Computed values

Compound & Space group & Case & measured & Method & Remark & Result \\
\hline
trigonal CaMn$_2$As$_2$ & P$\bar{3}$m1, #164 & - & - & r²SCAN & not the ground state & minimum optical phonon frequency ω$_{min}$ at the Γ point (imaginary modes negative) 92.94 cm⁻¹ \\
trigonal In$_2$Al$_4$P$_3$Sb$_3$ & P3m1, #156 & biaxial ε$_∥$ = -3%, (11$\bar{2}$0) plane & - & BEEF-vdW & - & V/N 26.4 Å3/atom \\
hexagonal NaScO$_2$ & P6$_3$/mmc, #194 & - & - & AM05 & - & relative permittivity ε$_r$ (electronic contribution, averaged over directions) 3.829; static refractive index n(0) averaged over directions 1.957; n$_e$ − n$_o$ -0.298 \\
rhombohedral LiFeO$_3$ & R$\bar{3}$, #148 & - & - & PBEsol & - & direction-averaged hole mass m$_h$ (harmonic mean) 2.520 m_e; shear modulus (VRH average) 44.63 GPa; VRH Young's modulus 116.2 GPa; largest local magnetic moment (spin contribution) 2.052 Bohr magnetons; Poisson's ratio from the Hill-averaged bulk and shear moduli 0.302 \\
monoclinic HfZr$_5$Ga$_3$N$_3$ & Cm, #8 & - & - & HSE06 & - & heat of formation -1.22 eV/atom \\
tetragonal K$_2$ScH$_5$ & P4/mmm, #123 & - & - & vdW-DF3-opt1 & without LO-TO splitting & ω$_{max}$(Γ) 1660 cm⁻¹ \\
tetragonal Ga$_4$BP$_5$ & I$\bar{4}$, #82 & - & - & PBEsol & - & direction-averaged hole mass m$_h$ (harmonic mean) 0.240 m_e; shear modulus (VRH average) 64.40 GPa; VRH Young's modulus 158.2 GPa; C$_{11}$ 169.9 GPa; C$_{12}$ 53.56 GPa \\
rock salt VC & Fm$\bar{3}$m, #225 & - & volume = 9.14 Å³/atom (diffraction) & LDA & - & V/N 8.5 Å3/atom \\
monoclinic Y$_6$As$_2$PSb$_3$ & C2/m, #12 & - & - & PBEsol & - & minimum optical phonon frequency ω$_{min}$ at the Γ point (imaginary modes negative) 82.55 cm⁻¹ \\
monoclinic ordered InP$_{0.4}$As$_{0.6}$ & Cm, #8 & P = 6 GPa & - & HSE06 & - & minimum optical phonon frequency ω$_{min}$ at the Γ point (imaginary modes negative) 46.54 cm⁻¹ \\
tetragonal NbPt$_6$Sn & P4/mmm, #123 & - & - & r²SCAN & - & V/N 16.0 Å3/atom \\
Sr2CN2I2 & C2/m & - & - & HSE06 & - & calculated band gap 4.98 eV \\
hexagonal BaAu$_2$Cu$_3$ & P6/mmm, #191 & - & - & PET-OMat-S (machine-learned potential) & - & heat of formation -0.24 eV/atom \\
tetragonal Sc$_3$Ru$_2$Si & P4/mmm, #123 & - & - & PBEsol & - & electron-phonon resistivity at 300 K 8.2 micro-ohm cm \\
hexagonal CaCd$_5$ & P6/mmm, #191 & at the lattice parameters of CaAu$_5$ & - & r2SCAN+SOC & - & density of states N(E) averaged over approximately E$_F$ ± 0.2 eV 0.319 states/eV per atom \\
orthorhombic ordered RuCuZn$_{1.5}$Cd$_{0.5}$ & Fmmm, #69 & biaxial ε$_∥$ = -1%, (001) plane & - & SevenNet-0 (machine-learned potential) & doubtful: it relaxed to a cell whose proportions differ from the given one's by over 8% & E$_{strained}$ − E$_{unstrained}$ 1.359 meV per atom; mean biaxial stress (tension positive) -1.593 GPa \\
monoclinic Sr$_5$N$_2$S$_2$ & C2/m, #12 & - & - & r²SCAN & - & m$_e$* 0.32 m_e \\
orthorhombic BaO$_2$ & Immm, #71 & - & - & r2SCAN+D3(BJ)-ATM & - & maximum zone-centre vibrational frequency of the computational cell 874.2 cm⁻¹ \\
tetragonal Sr$_3$Sc$_2$Cu$_2$O$_5$Se$_2$ & I4/mmm, #139 & - & - & r2SCAN+D3(BJ) & - & direction-averaged hole mass m$_h$ (harmonic mean) 0.940 m_e \\
BaB2C2 & I4/mcm & - & - & PBEsol & without LO-TO splitting & ω$_{max}$(Γ) 1228 cm⁻¹ \\
tetragonal MgB$_2$SiN$_4$ & I$\bar{4}$2m, #121 & - & - & PBEsol & - & m$_e$* 0.45 m_e \\
CaMnBr4Cl2 & C2 & - & - & r2SCAN+rVV10 & - & mean nearest-neighbour distance of Cl 2.273 Å; mean nearest-neighbour distance of Br 2.466 Å \\
monoclinic AgInZrSe$_3$ & P2$_1$/m, #11 & - & - & PET-MAD-S 1.6 (machine-learned potential) & - & V/N 25.5 Å3/atom \\
rhombohedral Zr$_2$BTe & R$\bar{3}$m, #166 & - & - & LDA & - & calculated band gap 0.00 eV \\
orthorhombic HfNbSi & Ima2, #46 & - & - & PBEsol & - & electron-phonon resistivity at 300 K 28.8 micro-ohm cm \\
monoclinic Cd$_3$PI$_3$ & Pm, #6 & - & - & LDA & - & calculated E$_g$ (direct) 1.308 eV \\
mazorite (Ba$_3$P$_2$O$_8$) & - & - & - & mTASK & - & calculated band gap 7.56 eV \\
monoclinic ordered Na$_{0.75}$Li$_{0.25}$CuS & C2/m, #12 & - & - & PET-OMat-S+D3(BJ) (machine-learned potential) & - & bulk elastic modulus 55 GPa \\
tetragonal ordered TiPtSn$_{0.5}$Si$_{0.5}$ & P$\bar{4}$m2, #115 & - & - & LAK & doubtful: it includes the strain energy of another functional's geometry & TiPtSn–TiPtSi mixing energy (F$\bar{4}$3m endmembers as reference) 32.38 meV per atom \\
tetragonal ZnAl$_2$HfN$_4$ & I$\bar{4}$2m, #121 & - & - & BEEF-vdW & - & C$_{33}$ 253.5 GPa; C$_{44}$ 97.66 GPa; Poisson's ratio from the Hill-averaged bulk and shear moduli 0.303; longitudinal wave speed c$_L$ in a polycrystal 6.648 km/s; v$_t$ (polycrystal) 3.533 km/s; Debye temperature from elastic constants 510.9 K \\
tetragonal Pt2RhSc & #123 & uniaxial strain ∥ [100]: +1% & - & PET-OMat-S (machine-learned potential) & - & E$_{strained}$ − E$_{unstrained}$ 0.839 meV per atom; axial stress under uniaxial loading (tensile positive) 1.738 GPa \\
orthorhombic ordered Cs$_2$ZnSn$_{0.5}$Si$_{0.5}$ & Amm2, #38 & - & - & r²SCAN & - & V/N 41.0 Å3/atom \\